Simulation summary

When a sheet of In2SeS is calculated with HSE06 (remark: doubtful), the electron affinity (EA) is 4.37 eV.
When K5PH2 in P4/mmm is calculated with HSE06@PBE, the calculated band gap is 1.22 eV.
We ran MACE-MPA-0 (machine-learned potential) on Ru2LaNaO6 in Amm2, #38 (+1% isotropic strain within the (001) plane) and found that its strain energy per atom is 1.831 meV per atom and its average in-plane stress (tensile positive) is 2.437 GPa.
When trigonal K2GeF6 (ε_[0001] = -1.5%, uniaxial) is calculated with LDA, the electron effective mass m* is 0.67 m_e.
When h-BN (shear strain of +2.25% between the [11-20] and [1-100] directions) is calculated with HSE06@PBE, the calculated direct band gap is 4.831 eV. Measurements on BN (hexagonal (layered), P63/mmc) find a smallest direct gap of 6.42 eV (film, 300 K, photocurrent excitation spectroscopy).
We ran PET-OMat-S (machine-learned potential) on Be5Pd in F-43m (-0.5% biaxial strain in the (110) plane) and found that its mean atomic volume is 8.9 A^3/atom.
When SnSi4Ge5 in R3m, #160 (+1.6% axial strain along [0001] at fixed cross-section) is calculated with GFN1-xTB (tight binding), the strain energy per atom is 2.482 meV per atom and the longitudinal stress in uniaxial tension (+) or compression (−) is 2.027 GPa.
When RuPbGeTaO6 in F-43m, #216 is calculated with LAK, the net magnetization is 0.10 μ_B/atom.
We ran rev-vdW-DF2 on MoTaS4 in P-6m2, #187 and found that its electronic density of states near the Fermi level (within about 0.2 eV) is 0.396 states/eV per atom.
When antiperovskite Ca3GeN is calculated with PBE, the a-axis lattice constant is 4.823 Å, the ρ_calc is 3.061 g/cm3 and the mean nearest-neighbour (NN) spacing is 2.611 Å. Measurements on it find a = 4.757 Å (diffraction).
We ran HSE06@PBE on Al3PAsSb in P3m1 and found that its calculated direct band gap is 1.347 eV.
We ran r2SCAN on AlZr2C MAX phase in P63/mmc, #194 (ε_[0001] = +0.5%, uniaxial) and found that its a-axis lattice constant is 3.316 Å, its lattice parameter c is 14.65 Å, its ρ_calc is 5.271 g/cm3, its mean nearest-neighbour (NN) spacing is 2.489 Å, its shortest bond length from Zr to its first coordination sphere is 2.297 Å and its longest Zr bond length in the first coordination shell is 2.297 Å. Experimentally, unstrained AlZr2C (P63/mmc) has a = 3.323, c = 14.57 Å (powder XRD) and a density of 5.3 g/cm³ (theoretical density from lattice parameters).
We ran PBEsol on Hf2RhGa in Pmmm and found that its ρ_calc is 12.77 g/cm3, its mean nearest-neighbour (NN) spacing is 2.830 Å, its a-axis lattice constant is 3.095 Å, its b-axis lattice constant is 3.643 Å, its lattice parameter c is 6.107 Å and its mean Hf-site bond distance (CN = 12) is 2.916 Å.
We ran PET-MAD-S 1.6 (machine-learned potential) on InAlBi2 in R3m (on the lattice of InAlSb2) and found that its B0 is 59 GPa.
When fcc Fe in Fm-3m is calculated with r2SCAN (remark: not the ground state), the net magnetization is 2.83 μ_B/atom. Experimentally, Fe (fcc, Fm-3m) has a saturation moment per atom of 2.5 μB (film, metastable fcc, epitaxial, high-spin, lattice constant 3.65 A).
When Mg2SeTe in R3m, #160 is calculated with PBE0, the calculated direct band gap is 3.257 eV.
We ran PBE on Ru2GeSi in P21, #4 (ε_[010] = -0.8%, uniaxial) and found that its longest Ru bond length in the first coordination shell is 2.981 Å and its average transverse strain is 0.298 %.
When Bi2AuAgBa2 in P-6m2, #187 is calculated with revPBE, the calculated band gap is 0.00 eV.
We ran PBE on TiHfO4 in Pmmn, #59 (under 15 GPa pressure) and found that its longest Ti bond length in the first coordination shell is 1.954 Å and its change in cell volume is -7.539 %.
When Zn3Hg3SeTe5 in P3m1, #156 (+0.5% isotropic strain within the (0001) plane) is calculated with HSE06, the calculated direct band gap is 0.539 eV.
When InSb in Immm, #71 is calculated with PBEsol, the formation energy from the elements is -0.02 eV atom⁻¹. When InSb (F-43m) is measured, the formation enthalpy is -30.5 kJ/mol.
When AlGaNP in P3m1, #156 (ε_[11-20] = -1%, uniaxial) is calculated with MACE-MPA-0+D3(BJ) (machine-learned potential), the strain energy per atom is 0.507 meV per atom and the longitudinal stress in uniaxial tension (+) or compression (−) is -1.055 GPa.
We ran PET-OMat-S (machine-learned potential) on Al2In4N3P3 in Cm, #8 and found that its formation energy from the elements is -0.21 eV atom⁻¹.
When InNi2Sb in Fm-3m, #225 is calculated with PBEsol (remark: without LO-TO splitting), the highest optical phonon frequency at Γ is 153 cm-1.